Task: estimate the r²SCAN+rVV10 result for CuFe2O4 (space group P21/m).
Answer: average volume per atom 11 Å^3/atom

Task: estimate the DFT (PBE) result for ZrCoSi3 (space group Cmmm).
Answer: average volume per atom 15 Å^3/atom

Q: What does HSEsol give for Cs2RbI3 (space group Cmcm)?
A: The average volume per atom is 48 Å^3/atom.

Q: What does DFT (PBE) give for NaScTe2 (space group R-3m)?
A: The average volume per atom is 29 Å^3/atom.

Q: What does r²SCANh give for K3O(N3) (space group Cmmm)?
A: The average volume per atom is 20 Å^3/atom.

Task: estimate the DFT (r2SCAN) result for LaMn2F7 (space group I4/mmm).
Answer: average volume per atom 12 Å^3/atom

Task: estimate the DFT (PBE) result for Na2PdO2 (space group Immm).
Answer: average volume per atom 13 Å^3/atom

Task: estimate the DFT (PBE) result for ThSiO4 (space group I41/a).
Answer: average volume per atom 12 Å^3/atom
As measured, ThSiO4 (I41/amd) has a volume of 13.39 Å³/atom (diffraction).

Task: estimate the DFT (r2SCAN) result for LaRhPtSi (space group Cmcm).
Answer: average volume per atom 19 Å^3/atom

Task: estimate the DFT (PBE) result for ScTa2B6 (space group P6/mmm).
Answer: average volume per atom 9 Å^3/atom

Q: What does r²SCAN+D3 give for BiIrS (space group P2_13)?
A: The average volume per atom is 19 Å^3/atom.

Task: estimate the DFT (PBE) result for double perovskite Ba2CaTeO6.
Answer: average volume per atom 15 Å^3/atom

Q: What does DFT (r2SCAN) give for Li3CrO4 (space group Pmn2_1)?
A: The average volume per atom is 10 Å^3/atom.

Q: What does DFT (r2SCAN) give for Na2CuFe3O8 (space group C2/m)?
A: The average volume per atom is 12 Å^3/atom.

Task: estimate the r²SCAN+U result for CsMo2O2(PO4)(P2O7) (space group P2/c).
Answer: average volume per atom 15 Å^3/atom

Task: estimate the DFT (r2SCAN) result for KBrO4 (space group I4_1/a).
Answer: average volume per atom 16 Å^3/atom
Experimentally, KBrO4 (Pnma) has a volume of 16.50 Å³/atom (diffraction).